Crystal, Space group, System, Theory, Remark, Result, lab value
tetragonal PrMg2PdPb, I4/mmm, -, r2SCAN, -, E_f -0.65 eV per atom, -
hexagonal NaYS2 (sodium yttrium sulfide), P63mc, -, HSE06, -, calculated bandgap 3.35 eV, "NaYS2 (R-3m): band gap = 4.01 eV (doped, band edge in photoluminescence excitation)"
MnTi2O4, I41/a, -, r2SCAN+U, -, ρ 4.38 g/cm³; formation energy with respect to competing phases -2 meV atom⁻¹, "MnTi2O4 (spinel, Fd-3m): density = 4.37 g/cm³ (pycnometry)"
orthorhombic LuTeBr, Pmmn, -, r2SCAN+rVV10, -, E_f -1.75 eV per atom, -
orthorhombic CsCuO2, Cmcm, -, r2SCAN+rVV10, -, incompressibility 38 GPa, -
Rb3Nb5O10, Amm2, -, r2SCAN, -, E_f -2.54 eV per atom, -
K3CrS4, P-421c, -, r2SCAN, -, V/N 27.8 Å^3/atom, -
Au2Sb3, R-3m, -, r2SCAN+rVV10, -, ρ 10.54 g/cm³; formation energy with respect to competing phases 35 meV atom⁻¹; cohesive energy 3.22 eV per atom; density of states at the Fermi level 0.50 per eV per atom, -
monoclinic Na2ZnH4, P21/m, -, r2SCAN, -, incompressibility 18 GPa, -
hexagonal ScMn6GaGe5, P-6m2, -, r2SCAN, -, V/N 14.3 Å^3/atom, -
rhombohedral CsK2Ag3P2, R-3m, -, r2SCAN, -, r2SCAN electronic dielectric constant 6.96, -
monoclinic Cs2LiMn3Cl12, C2/m, -, r2SCAN+U+rVV10, -, E_f -1.54 eV per atom, -
NaUO3(OH), R3m, -, HSE06, -, calculated smallest valence-to-conduction band separation at the same k-point 4.07 eV, -
tetragonal Sr3FeAlO7, I4mm, -, r2SCAN, -, largest local moment 2.67 μ_B; saturation magnetisation μ_0M_s 0.30 T; absolute spin polarisation at the Fermi level 58 %; energy advantage of parallel spin alignment over the best alternative arrangement 6 meV per magnetic atom, -
orthorhombic POBr3 (phosphorus oxybromide), Pnma, -, r2SCAN+D4, -, ρ 3.39 g/cm³, POBr3 (phase not stated): density = 3.342 g/cm³ (194 K)
orthorhombic PtCuSi, Pnma, -, r2SCAN, -, V/N 14.3 Å^3/atom, -
Y2Pd3ZnSi2, P21, -, r2SCAN, -, V/N 17.6 Å^3/atom, -
monoclinic LuMoO4(OH), P21/c, -, DD-r2SCANH with spin-orbit coupling, -, calculated bandgap 6.01 eV, -
benitoite-type KZnP3O9, -, -, r2SCAN0, -, V/N 13.2 Å^3/atom, -
tetragonal Cu3SiSe4, I-42m, -, PBE, -, net magnetic moment μ 0.00 μB per atom, -
tetragonal Ba3MgBi2, P4/mmm, -, PBE, -, net magnetic moment μ 0.00 μB per atom, -
tetragonal Rb2OsO4, I4/mmm, -, r2SCAN, the magnetic order is undecided, net magnetic moment μ 0.18 μB per atom, -
trigonal BaSb2O6 (barium antimonate), P-31m, -, HSE06, -, E_f -1.93 eV per atom, -
orthorhombic BaMnRuP2, Cmme, -, r2SCAN, -, ρ 5.84 g/cm³; formation energy with respect to competing phases 120 meV atom⁻¹; cohesive energy 4.61 eV per atom; density of states at the Fermi level 0.47 per eV per atom, -
rhombohedral LiRuO3, R32, transition: Néel, PBE linear response, -, paramagnetic Curie temperature θp from linear-response theory -620 K; magnon bandwidth from linear-response theory 306 meV; spin-wave velocity (linear response) 95.1 km/s, -
rhombohedral NaBeAsO4, R-3m, -, r2SCAN+rVV10, -, rigidity modulus 34.4 GPa; Young's modulus E 90.6 GPa, -
Cs2P2S6, Immm, -, r2SCAN+rVV10, -, E_f -0.85 eV per atom, -
trigonal Mn4Ta2O9, P-3c1, -, r2SCAN, -, largest local moment 4.14 μ_B; saturation magnetisation μ_0M_s 0.00 T; energy advantage of parallel spin alignment over the best alternative arrangement -66 meV per magnetic atom, "ordered moment = 4.8 μB (trigonal corundum-derived, for Mn, 1 K, powder neutron diffraction)"
LiNiAl, Fdd2, -, r2SCAN, -, net magnetic moment μ 0.00 μB per atom, -
cubic UB12 (uranium dodecaboride), Fm-3m, -, PBE, -, net magnetic moment μ 0.00 μB per atom, -
hexagonal Ti5SnS4, P-6m2, -, PBE, -, incompressibility 128 GPa, -
Tm3AlS6, R3, -, r2SCAN, -, E_f -2.06 eV per atom, -